DFT results

Within DFT (PBE), TiGe (P6₃/mmc, no. 194) is found to have a density of 4.611 g cm⁻³, an average distance from each atom to its closest neighbor of 2.532 Å, a unit-cell parameter a of 4.449 Å, a c of 5.063 Å and an average Ti-site bond length (4 nearest neighbors) of 2.550 Å. Measurements on TiGe (orthorhombic, Pmm2) find a density of 5.86 g/cm³.
Within DFT (PBE), manganese(II) sulfide (MnS) (Cmc2₁, no. 36) is found to have a magnetization M of 0.00 μ_B/atom.
Within PET-MAD-S 1.6+D3(BJ) (machine-learned potential), ferroelectric lithium tantalate is found to have a lowest optical-branch frequency at the BZ center (negative for an imaginary mode) of 146.4 cm⁻¹.
Within DFT (PBE), PtNiSi2 (Pmc21) (on the lattice of PtPdSi2) is found to have a density of states within about 0.2 eV of the Fermi energy of 0.313 states/eV per atom.
Within DFT (PBEsol), Si₃C₂Ge (Pmm2, no. 25) (+1.6% (010) biaxial strain) (remark: doubtful: the k-mesh, or the interpolation on it, may be too coarse) is found to have a strain energy of 5.812 meV atom⁻¹ and a mean biaxial stress (tension positive) of 4.212 GPa.
RbCl (Pm-3m) (-0.5% biaxial strain in the (110) plane) was studied in DFT (PBEsol), where its static k value equals 7.5. Measurements on unstrained RbCl (NaCl type, Fm-3m) find a static permittivity of 5.
Within PW91, LaMn₄Al₈ (I4/mmm, no. 139) is found to have a density of states within about 0.4 eV of the Fermi energy of 0.685 states/eV per atom, a DOS spin polarization near E_F of -16.26 % and a largest local spin magnetic moment μ_spin of 2.155 μ_B.
cubic perovskite potassium zinc fluoride was studied in HSE06 hybrid DFT, where its calculated direct band gap equals 7.377 eV.
Within DFT-LDA, AlBNSb (P6̄m2, no. 187) is found to have a C44 of 6.36 GPa.
Within SevenNet-0 (machine-learned potential), Cu₃In₂GaSe₆ (P4̄m2, no. 115) is found to have a C44 of 20.25 GPa, a Poisson's ratio from the Hill-averaged bulk and shear moduli of 0.358, a longitudinal wave speed c_L in a polycrystal of 3.671 km/s, a transverse elastic wave velocity in the polycrystal of 1.724 km/s and an elastic Debye temperature θ_D of 199.0 K.
rock-salt CaS (Fm-3m) was studied in revPBE+D3(BJ) (remark: without LO-TO splitting), where its highest optical phonon frequency at Γ equals 244 cm⁻¹. In the lab, CaS (Fm-3m) shows a highest zone-centre phonon of 229 cm⁻¹ (single crystal, infrared reflection).
Within DFT (PBEsol), BC8 tin is found to have a volume per atom of 31.4 Å³/atom. As measured, Sn (I41/amd) has a volume of 27.05 Å³/atom (diffraction).
γ-copper iodide (-1.5% (111) biaxial strain) was studied in GW (G0W0@PBEsol), where its calculated band-gap energy equals 2.17 eV. In the lab, unstrained CuI (F-43m) shows a band gap of 3.0 eV (approximate).
rock-salt LaP (Fm-3m) was studied in PW91, where its modulus of rigidity (Hill average) equals 45.06 GPa, its aggregate Young's modulus Y (VRH) equals 111.8 GPa, its C11 equals 162.7 GPa, its C12 equals 26.43 GPa, its C44 equals 33.96 GPa and its Poisson's ratio from the Hill-averaged bulk and shear moduli equals 0.241.
Within DFT (PBEsol), InGa₄AlP₆ (Cm, no. 8) is found to have a density of 4.001 g cm⁻³, an average distance from each atom to its closest neighbor of 2.366 Å, a unit-cell parameter a of 20.23 Å, a cell length b of 3.886 Å, a c of 6.404 Å and a lattice angle β of the conventional cell of 90.00 degrees.
Na₉Si₄ (Cmcm, no. 63) was studied in r2SCAN meta-GGA, where its formation energy equals 0.03 eV per atom.
cadmium sulphide (CdS) (P6₃mc, no. 186) (-1.5% [0001] uniaxial strain) was studied in DFT (PBEsol), where its unit-cell parameter a equals 4.134 Å, its c equals 26.45 Å, its density equals 4.902 g cm⁻³, its average distance from each atom to its closest neighbor equals 2.513 Å, its min. S–1NN distance equals 2.512 Å and its largest S–ligand distance in the first coordination shell equals 2.516 Å. As measured, unstrained CdS (wurtzite, zincblende) has a density of 4.82 g/cm³ (300 K).
Sn4S5Se3 (P3m1) (+3% biaxial strain in the (0001) plane, other dimensions held) was studied in PBE+D3(BJ), where its orientationally averaged effective hole mass (harmonic average) equals 0.678 m_e, its strain energy equals 17.57 meV atom⁻¹ and its mean biaxial stress (tension positive) equals 3.873 GPa.
Within DFT-LDA, Ga3AsSb2 (P3m1) (+3% biaxial strain in the (0001) plane, other dimensions held) is found to have a density of states within about 0.2 eV of the Fermi energy of 0.044 states/eV per atom, a strain energy of 19.58 meV atom⁻¹ and a mean biaxial stress (tension positive) of 3.891 GPa.
VMoCo₂Si₂ (Pmn2₁, no. 31) (+1.5% (001) biaxial strain) was studied in PET-MAD-S 1.6 (machine-learned potential), where its strain energy equals 6.813 meV atom⁻¹ and its mean biaxial stress (tension positive) equals 5.931 GPa.
V2WNb2C5 (R-3m) was studied in PET-OMAD-S (machine-learned potential), where its modulus of rigidity (Hill average) equals 151.5 GPa, its aggregate Young's modulus Y (VRH) equals 388.7 GPa, its C11 equals 493.5 GPa, its C12 equals 182.8 GPa, its C13 equals 220.4 GPa and its C33 equals 453.0 GPa.
rutile germania (at 4 GPa) was studied in DFT-LDA, where its lowest optical-branch frequency at the BZ center (negative for an imaginary mode) equals 144.9 cm⁻¹, its mean electronic dielectric constant ε_∞ equals 4.201, its directionally averaged long-wavelength refractive index equals 2.050 and its optical anisotropy Δn (n_e − n_o) equals 0.075. In the lab, GeO2 (P42/mnm) at ambient pressure shows an electronic permittivity of 4.4 (along c). In the lab, GeO2 (hexagonal, P3121) at ambient pressure shows a size of the birefringence of 0.04. In the lab, GeO2 (tetragonal, rutile, P42/mnm) at ambient pressure shows a refractive index of 2.05.
corundum-type gallium(III) oxide (-1% [0001] uniaxial strain) was studied in DFT-LDA, where its effective mass of electrons equals 0.23 m_e. In the lab, Ga2O3 (alpha (corundum, rhombohedral), R-3c) shows an electron mass of 0.297 m_e (film, in the basal plane, infrared ellipsometry).
Cd₄Mg₃ZnTe₈ (I4̄m2, no. 119) (at 1 GPa) was studied in DFT (PBEsol), where its volume per atom equals 32.3 Å³/atom.